We ran PBE on a rock-salt titanium mononitride(001) slab (14.7-Å-thick slab) and found that its density of states within about 0.2 eV of the Fermi level is 0.443 states/eV per atom. When an orthorhombic GaN3Sc2(100) slab in Cmc2_1 (10.7-Å-thick slab) is calculated with HSE06, the calculated band gap is 1.89 eV. We ran LDA on a trigonal CHf2N(10-10) slab in P-3m1 (5.4-Å-thick slab) and found that its calculated band gap is 0.00 eV. We ran HSE06 on Nb substituting for Ti in HfTiS4 in P-3m1 (1 in 4) and found that its calculated gap between filled and empty levels is 0.000 eV. We ran AM05 on a monoclinic CoPdSi2(010) slab in P2_1/m (9.9-Å-thick slab) (remark: doubtful: it includes the strain energy of another functional's geometry) and found that its surface energy is 1.92 J/m². We ran WC on a monoclinic Ge2N4Si(010) slab in P2_1/m (7.6-Å-thick slab) and found that its electron affinity is 4.94 eV. When a neutral F interstitial in ZnWO4 in P2/c (24-atom cell) is calculated with PBE, the net spin moment of the cell is 1 μB and the largest spin moment on one atom is 0.630 μB. We ran GFN1-xTB (tight binding) on a neutral Ge vacancy (VGe) (site 2 of 2) in R8 germanium (32-site supercell) and found that its density of states within about 0.4 eV of the Fermi level is 0.308 states/eV per atom. When a monoclinic STe2Zn3(010) slab in Cm (12.6-Å-thick slab) is calculated with PBE, the ionization potential is 5.23 eV. When orthorhombic NbRu2ScSi2 in Pmn2_1 is calculated with r2SCAN, the volume is 15.3 Å³ per atom. We ran PBE+D3(BJ) on a neutral native Zr interstitial (Zr_{i}) in rhombohedral Hf2Se6Zr in R-3 (36-site supercell) and found that its largest shift of a host atom is 0.121 Å. We ran PBE+D3(BJ) on a two-dimensional crystal of trigonal ReSSe in P-3m1 (2L) and found that its density of states within about 0.2 eV of the Fermi level is 0.625 states/eV per atom. We ran LDA on As substituting for S (next to 1 Mo and 2 W) in WMo2VS8 in Pmm2 (12.5% As) (remark: doubtful) and found that its density of states within about 0.4 eV of the Fermi level is 0.474 states/eV per atom. When a monoclinic AlGe2SnY2(100) slab in C2/m (5.2-Å-thick slab) is calculated with AM05 (remark: doubtful: it includes the strain energy of another functional's geometry), the surface energy is 1.17 J/m². When a P atom occupying a S lattice site (PS) (site 6 of 7) in trigonal Mo3NbS7Se in P3m1 (1 in every 21 substituted) is calculated with LDA, the density of states within about 0.4 eV of the Fermi level is 0.216 states/eV per atom. We ran PBEsol on the (101) surface of LaMn2Si2 in I4/mmm (7.4 Å film) and found that its mean distance to the nearest neighbour is 2.442 Å, its distance between the film's outermost nuclei is 6.111 Å and its shortest distance between two atoms is 2.272 Å. When a monoclinic Al2CoNi(100) slab in P2_1 (9.1-Å-thick slab) is calculated with PBE, the density of states within about 0.2 eV of the Fermi level is 0.594 states/eV per atom. When a tetragonal Cu4Zn(110) slab in I4/m (8.2-Å-thick slab) is calculated with PBE, the surface energy is 1.54 J/m². When a monoclinic AlAs2Ga2Sb(010) slab in Cm (8.4-Å-thick slab) is calculated with HSE06, the electron affinity is 3.72 eV. We ran PBE on the (11-20) surface of Ca2F3Cl in R3m (5.9 Å film) and found that its surface energy is 0.50 J/m². We ran PBE on a neutral missing Zr atom (VZr) in orthorhombic Co2Si2Zr in Fmmm (biaxial ε∥ = -1%, (110) plane in the ordered lattice's basis, cell size 25 atoms, μi at pure-element values) and found that its defect formation energy is 4.17 eV. We ran PBE+D2 on a (0001) film of Mn3Sn (about 8 Å thick, with Ni for the outermost Mn) and found that its density of states within about 0.2 eV of the Fermi level is 0.756 states/eV per atom, its spin polarisation near the Fermi level is -12.73 % and its largest spin moment on one atom is 2.577 μB. When a neutral Al antisite on the Ga site (AlGa) (site 1 of 3) in monoclinic ordered Ga1.5Al0.5O3 in Cm (30-site supercell) is calculated with PBE, the mean outward shift of the defect site's first shell of neighbours is -0.063 Å and the largest shift of a host atom is 0.083 Å. When orthorhombic F3LiMg in Cmcm is calculated with PBEsol+D3(BJ) (remark: doubtful: it includes the strain energy of another functional's geometry), the energy of formation is -3.25 eV per atom. When neutral interstitial H (H_{i}) in triclinic ordered Ge0.3Si0.7 in P1 (supercell size: 30 atoms, chemical potential limit: Ge-rich) is calculated with r2SCAN (remark: doubtful: it includes the strain energy of another functional's geometry), the defect formation energy is 1.61 eV. We ran LDA on a neutral Sn vacancy (site 1 of 2) in Ag3Cu3Sn2 in Pmm2 (under -0.75% of biaxial strain in the (100) plane (on the ordered crystal's own axes), 32-atom cell) and found that its density of states within about 0.4 eV of the Fermi level is 0.283 states/eV per atom. We ran PBE on a tetragonal HfN3NbZr(110) slab in I4mm (6.7-Å-thick slab) (remark: doubtful: it includes the strain energy of another functional's geometry) and found that its surface energy is 1.45 J/m². We ran PBE+D3(BJ) on Zn substituting for Cu in lautite (CuAsS) in Pnma (12.5% Zn) and found that its density of states within about 0.4 eV of the Fermi level is 0.121 states/eV per atom. We ran r2SCAN on a rhombohedral ordered AlP0.2As0.8(11-20) slab in R3m (8.0-Å-thick slab) (remark: doubtful: it includes the strain energy of another functional's geometry) and found that its surface energy is 0.87 J/m². We ran PET-MAD-S 1.6 (machine-learned potential) on a neutral P antisite on the N site (PN) (next to 1 Al) in trigonal Al2InN2P in P3m1 (24-atom supercell, referenced to the pure elements) and found that its defect formation energy is 2.06 eV. We ran PBEsol on an orthorhombic tantalum(V) oxide(110) slab in Cmmm (11.1-Å-thick slab) and found that its mean distance to the nearest neighbour is 1.906 Å, its distance between the film's outermost nuclei is 9.576 Å and its shortest distance between two atoms is 1.836 Å. When an α-PbO2-type germanium oxide(100) slab (4.3-Å-thick slab) is calculated with HSE06@PBE, the calculated smallest direct gap is 3.963 eV. In the lab, bulk GeO2 (rutile, P42/mnm) shows a band gap of 4.68 eV (10 K, optical absorption).